Crystal, Symmetry, System, Functional, Remark, Electron affinity χ [eV], lab value
BiSb₃S₃Te₃, "Cm, No. 8", "sheet, 2 monolayers", LDA, doubtful, 5.64, -
rocksalt AgCl(110) slab, -, film thickness 21.2 Å, PBEsol, -, 4.68, AgCl (Fm-3m): electron affinity = 3 eV
pyrite-type GeO₂(001) slab, -, film thickness 9.5 Å, HSE06@PBE, -, 5.22, -
HgTe(110) slab, "F-43m, No. 216", film thickness 11.8 Å, LDA, -, 4.21, HgTe (F-43m): electron affinity = 5.5 eV
scheelite ThGeO₄(001) slab, -, film thickness 5.7 Å, HSE06, -, 2.33, -
BPC₂(110) slab, "P222₁, No. 17", film thickness 5.7 Å, HSE06@PBE, -, 4.24, -
B1 BaSe(110) slab, -, film thickness 18.9 Å, r2SCAN, -, 2.05, "BaSe (cubic, Fm-3m): electron affinity = 0.95 eV (298 K)"
Ge3Si, R-3m, "(10-11) surface, 3.4 Å film, hydrogen-capped", LDA, -, 3.30, -
Mg₄Se₃Te(010) slab, "Cm, No. 8", film thickness 6.4 Å, LDA, -, 3.45, -
InScYN₃(010) slab, "Imm2, No. 44", film thickness 7.0 Å, PBEsol, -, 2.79, -
BiTaO4, I41/amd, "(110) surface, 10.5 Å film", PBEsol, -, 4.36, -
In₂TeSe, "P3m1, No. 156", "sheet, 3 monolayers", HSE06@PBE, doubtful, 4.54, -
Sn₂Ge₂SeTe₃, "Pm, No. 6", "sheet, 1 layer thick", HSE06@PBE, "doubtful: the step to a band edge, which was taken from another method's bands, may not hold here", 3.43, -
AlBAsSb(11-20) slab, "R3m, No. 160", film thickness 3.9 Å, r²SCAN+D3(BJ), -, 3.97, -
Sr₃P₄(010) slab, "Fdd2, No. 43", film thickness 12.9 Å, PBE, -, 2.30, -
InSe, "R3m, No. 160", "sheet, 2 monolayers", optB86b-vdW, -, 4.77, "InSe (layered, R3m): electron affinity = 4.45 eV (few layers)"